Simulation summary

[DFT-PBEsol] NbW3 (space group Pm-3m, No. 221): density of states within about 0.2 eV of the Fermi energy = 1.422 states/eV per atom, mean Fermi velocity ⟨vF⟩ = 3.509 10⁵ m/s
[DFT-PBE] CaPt5 (space group P6/mmm, No. 191): density of states within about 0.2 eV of the Fermi energy = 0.616 states/eV per atom
[WC] ordered W0.5Mo0.5 (space group Cmmm, No. 65): density of states within about 0.2 eV of the Fermi energy = 0.546 states/eV per atom, mean Fermi velocity ⟨vF⟩ = 7.828 10⁵ m/s, unscreened plasma energy averaged over polarisation directions = 8.165 eV, direction-averaged ρλ = 6.877 10⁻¹⁶ Ω m²
[DFT (r2SCAN)] δ-AuSn, at 6 gigapascals: density of states within about 0.2 eV of the Fermi energy = 0.302 states/eV per atom, mean Fermi velocity ⟨vF⟩ = 12.09 10⁵ m/s
[DFT (r2SCAN)] VTaN2 (space group Imm2, No. 44) (remark: doubtful): density of states within about 0.2 eV of the Fermi energy = 0.066 states/eV per atom
[DFT-PBE] BaRh2 (space group Fd-3m, No. 227), with the lattice vectors of SrRh2: density of states within about 0.2 eV of the Fermi energy = 1.252 states/eV per atom
[WC] Ir: density of states within about 0.2 eV of the Fermi energy = 0.896 states/eV per atom, mean Fermi velocity ⟨vF⟩ = 8.021 10⁵ m/s, unscreened plasma energy averaged over polarisation directions = 10.72 eV, direction-averaged ρλ = 3.699 10⁻¹⁶ Ω m²; vs experimental value: Ir (Fm-3m): product of resistivity and mean free path 3.8 10⁻¹⁶ Ω m² (film, 295 K, by Fuchs' model, Fuchs-Sondheimer fit of resistivity against thickness)
[DFT (r2SCAN)] LuZnSn (space group F-43m, No. 216), with the lattice vectors of LuAuSn: density of states within about 0.2 eV of the Fermi energy = 0.527 states/eV per atom, mean Fermi velocity ⟨vF⟩ = 6.470 10⁵ m/s
[DFT-PBEsol] TaNb (space group P4/nmm), on the lattice of TaMo: density of states within about 0.2 eV of the Fermi energy = 1.237 states/eV per atom, mean Fermi velocity ⟨vF⟩ = 5.506 10⁵ m/s, unscreened plasma energy averaged over polarisation directions = 9.027 eV, intraband plasma frequency ωp (E ∥ ab) = 8.976 eV, Drude plasma frequency for light polarized along c = 9.129 eV, direction-averaged ρλ = 4.151 10⁻¹⁶ Ω m²
[DFT-PBEsol] AlB2-type TiB2 (space group P6/mmm, No. 191), at 2.5 gigapascals: density of states within about 0.2 eV of the Fermi energy = 0.125 states/eV per atom, G_Hill = 276.9 GPa, polycrystalline Young's modulus (Hill) = 622.0 GPa, elastic stiffness coefficient c11 = 694.6 GPa, elastic stiffness coefficient c12 = 75.43 GPa, elastic stiffness coefficient c13 = 116.9 GPa; vs experimental value: TiB2 (P6/mmm) at ambient pressure: shear modulus 263 GPa, C12 48.98 GPa (single crystal, 300 K); TiB2 (hexagonal, P6/mmm) at ambient pressure: Young's modulus 551 GPa (ceramic, hot pressed), C11 690 GPa (single crystal, 298 K), C13 101 GPa
[PW91] Hf2WCN2 (space group P3m1, No. 156): density of states within about 0.2 eV of the Fermi energy = 0.501 states/eV per atom
[DFT-PBEsol] Ti2AlC MAX phase (space group P63/mmc, No. 194), (0001) in-plane biaxial strain of +0.75%: density of states within about 0.2 eV of the Fermi energy = 0.337 states/eV per atom, E_strained − E_unstrained = 1.639 meV/atom, average in-plane stress (tensile positive) = 2.591 GPa
[DFT-PBEsol] L12 YPt3 (space group Pm-3m), -1% biaxial strain in the (001) plane: density of states within about 0.2 eV of the Fermi energy = 0.678 states/eV per atom, mean Fermi velocity ⟨vF⟩ = 4.086 10⁵ m/s, unscreened plasma energy averaged over polarisation directions = 5.020 eV, intraband plasma frequency ωp (E ∥ ab) = 5.033 eV, Drude plasma frequency for light polarized along c = 4.994 eV, direction-averaged ρλ = 10.22 10⁻¹⁶ Ω m²
[LAK] AlTaCN (space group P3m1): density of states within about 0.2 eV of the Fermi energy = 0.410 states/eV per atom, mean Fermi velocity ⟨vF⟩ = 2.761 10⁵ m/s
[DFT-PBEsol] ordered Mo0.5W0.5C (space group P-6m2, No. 187): density of states within about 0.2 eV of the Fermi energy = 0.170 states/eV per atom
[BLYP] Pt, strained +1.2% in shear between [110] and [001]: density of states within about 0.2 eV of the Fermi energy = 2.060 states/eV per atom, mean Fermi velocity ⟨vF⟩ = 3.648 10⁵ m/s, unscreened plasma energy averaged over polarisation directions = 7.872 eV, direction-averaged ρλ = 3.896 10⁻¹⁶ Ω m², E_strained − E_unstrained = 0.151 meV/atom, shear stress = 0.388 GPa; vs experimental value: unstrained Pt (Fm-3m): plasma energy 5.15 eV (Drude fit by eye to infrared optical constants)
[DFT-PBE] rock-salt ZrC, at 4 gigapascals: density of states within about 0.2 eV of the Fermi energy = 0.152 states/eV per atom, mean Fermi velocity ⟨vF⟩ = 5.616 10⁵ m/s, unscreened plasma energy averaged over polarisation directions = 3.170 eV, direction-averaged ρλ = 31.50 10⁻¹⁶ Ω m²
[BLYP] D022 NbPd3, strained +1.2% in shear between [001] and [110]: density of states within about 0.2 eV of the Fermi energy = 0.501 states/eV per atom, mean Fermi velocity ⟨vF⟩ = 4.546 10⁵ m/s
[DFT (r2SCAN)] AgAl3 (space group Pm-3m, No. 221): density of states within about 0.2 eV of the Fermi energy = 0.326 states/eV per atom, mean Fermi velocity ⟨vF⟩ = 13.49 10⁵ m/s
[BLYP] hcp Zn (space group P63/mmc, No. 194), at 20 gigapascals: density of states within about 0.2 eV of the Fermi energy = 0.247 states/eV per atom, mean Fermi velocity ⟨vF⟩ = 11.51 10⁵ m/s, unscreened plasma energy averaged over polarisation directions = 8.980 eV, intraband plasma frequency ωp (E ∥ ab) = 7.994 eV, Drude plasma frequency for light polarized along c = 10.68 eV, direction-averaged ρλ = 8.577 10⁻¹⁶ Ω m²; vs experimental value: Zn (P63/mmc) at ambient pressure: plasma energy 10 eV
[DFT-PBE] delta′-NbN: density of states within about 0.2 eV of the Fermi energy = 0.213 states/eV per atom, mean Fermi velocity ⟨vF⟩ = 4.313 10⁵ m/s, unscreened plasma energy averaged over polarisation directions = 3.212 eV, intraband plasma frequency ωp (E ∥ ab) = 3.009 eV, Drude plasma frequency for light polarized along c = 3.583 eV, direction-averaged ρλ = 22.35 10⁻¹⁶ Ω m²; vs experimental value: NbN (Fm-3m): plasma energy 10.6 eV (film, ellipsometry), plasma energy 7.17 eV (film, 295 K, Drude-Lorentz fit to published optical spectra)
[DFT-PBEsol] PtCu2 (space group Fd-3m): density of states within about 0.2 eV of the Fermi energy = 0.340 states/eV per atom, G_Hill = 69.13 GPa, polycrystalline Young's modulus (Hill) = 186.7 GPa, elastic stiffness coefficient c11 = 277.5 GPa, elastic stiffness coefficient c12 = 173.8 GPa, elastic stiffness coefficient c44 = 83.84 GPa
[DFT (r2SCAN)] Ru2CuAl (space group I-4m2, No. 119): density of states within about 0.2 eV of the Fermi energy = 0.894 states/eV per atom, mean Fermi velocity ⟨vF⟩ = 2.725 10⁵ m/s, G_Hill = 67.82 GPa, polycrystalline Young's modulus (Hill) = 184.9 GPa, elastic stiffness coefficient c11 = 278.0 GPa, elastic stiffness coefficient c12 = 176.3 GPa
[DFT-PBEsol] bct In: density of states within about 0.2 eV of the Fermi energy = 0.448 states/eV per atom, mean Fermi velocity ⟨vF⟩ = 15.11 10⁵ m/s, unscreened plasma energy averaged over polarisation directions = 10.72 eV, intraband plasma frequency ωp (E ∥ ab) = 10.88 eV, Drude plasma frequency for light polarized along c = 10.38 eV, direction-averaged ρλ = 6.974 10⁻¹⁶ Ω m²; vs experimental value: plasma energy 10.9 eV (unrestricted Drude plus two-Lorentz fit)